{"compound": "Sb2Se3", "space_group": "Pnma", "system": "sheet, 1 layer", "method": "DFT-LDA", "VBM depth below vacuum [eV]": 5.41, "lab value": "Sb2Se3 (orthorhombic, Pbnm setting, Pnma): ionisation energy 5.13 eV ((100) face, XPS valence band edge and secondary electron cut-off)"}
{"compound": "ZrSnS₄(1 1 0) surface", "space_group": "Imma, #74", "system": "7.7 Å film", "method": "optB88-vdW", "VBM depth below vacuum [eV]": 6.39}
{"compound": "ordered W₀.₅Mo₀.₅O₃", "space_group": "Pmc2₁, #26", "system": "2D sheet, 2 layers", "method": "r2SCAN meta-GGA", "remark": "doubtful", "VBM depth below vacuum [eV]": 9.13}
{"compound": "rock-salt NaCl(0 0 1) surface", "space_group": "Fm3̄m, #225", "system": "8.4 Å film", "method": "DFT (PBEsol)", "VBM depth below vacuum [eV]": 6.70, "lab value": "NaCl (Fm-3m): ionisation energy 8.54 eV (photoelectric threshold)"}